Pd (space group Fm-3m) | DFT (PBE) | volume 15.3 Å3/atom [measured: volume = 14.71 Å³/atom (diffraction)]
Al2In2GaAs2Sb3 (space group #6) | DFT (PBEsol) | volume 28.6 Å3/atom
Ti2Si2N4SO (space group #8) | DFT (PBE) | volume 13.5 Å3/atom
HfTaB4 (hafnium tantalum boride) (space group #71) | DFT (PBEsol) | volume 9.4 Å3/atom